Simulation summary

MoRu [R-3m, #166] was studied in r²SCAN, where its average volume per atom equals 14.6 Å3/atom. Within r²SCAN, MgCu2O3 [Pmmn, #59] (under uniaxial strain of -1% in the [100] direction) is found to have an E_strained − E_unstrained of 0.984 meV atom⁻¹ and a uniaxial stress (tension positive) of -3.025 GPa. Within PET-OMat-S (machine-learned potential), Co2CuAl [P4/mmm] is found to have an E_f of -0.16 eV atom⁻¹. Within r²SCAN, AlN [Fm-3m, #225] (under uniaxial strain of +0.75% in the [001] direction) is found to have an average volume per atom of 8.2 Å3/atom. As measured, unstrained AlN (P63mc) has a volume of 10.43 Å³/atom (diffraction). Within B3LYP, CaLa2MnO6 [R-3] is found to have a computed E_gap of 4.61 eV. Al3Mo2Cu [P4/mmm] (+2% biaxial strain in the (001) plane) was studied in GGA-PBEsol, where its average volume per atom equals 15.0 Å3/atom. Within optB88-vdW, Nb2SiSTe [P3m1, #156] is found to have an E_f of -0.56 eV atom⁻¹. Hf5FeAg4 [P4/mmm] was studied in MS-B86bl, where its net spin moment equals 0.06 μ_B/atom. Within r²SCAN, hexagonal WO3 [P6/mmm] is found to have a computed min. direct gap of 1.732 eV. In experiments on WO3 (P21/c), the smallest direct gap is 3.5 eV (direct optical gap, photoelectrochemical). Within r²SCAN, Ta6FeAlGa [P-6, #174] (under uniaxial strain of +1% in the [0001] direction) is found to have an average volume per atom of 16.6 Å3/atom. Mg2Cd3ZnSe6 [P2/m, #10] was studied in SevenNet-0 (machine-learned potential), where its arithmetic mean of the Voigt and Reuss shear moduli equals 18.18 GPa, its Young's modulus (Voigt–Reuss–Hill average) equals 45.55 GPa, its ν_VRH equals 0.252, its longitudinal wave velocity of the polycrystalline aggregate equals 3.146 km s⁻¹, its transverse sound velocity vt of the polycrystalline aggregate equals 1.810 km s⁻¹ and its θD from the mean sound velocity equals 210.2 K. Na2AuCoO4 [Pm, #6] (8 GPa) was studied in GGA-PBEsol, where its net spin moment equals 0.00 μ_B/atom. Within HSE06+D3, C52H32N6 [P-1, #2] (0.5 GPa) is found to have a computed E_gap of 2.33 eV. InN [P6_3/mmc, #194] was studied in r²SCAN, where its computed E_gap equals 0.00 eV. Experiment gives InN (P63mc) a band gap of 0.7 eV (photoluminescence). ZnPbTe2 [P4/mmm, #123] was studied in PET-OMAD-S (machine-learned potential), where its E_f equals -0.14 eV atom⁻¹. Within MACE-MPA-0 (machine-learned potential), Nb11Ru [Immm, #71] (under uniaxial strain of +1.5% in the [010] direction) is found to have an E_strained − E_unstrained of 2.892 meV atom⁻¹ and a uniaxial stress (tension positive) of 3.468 GPa.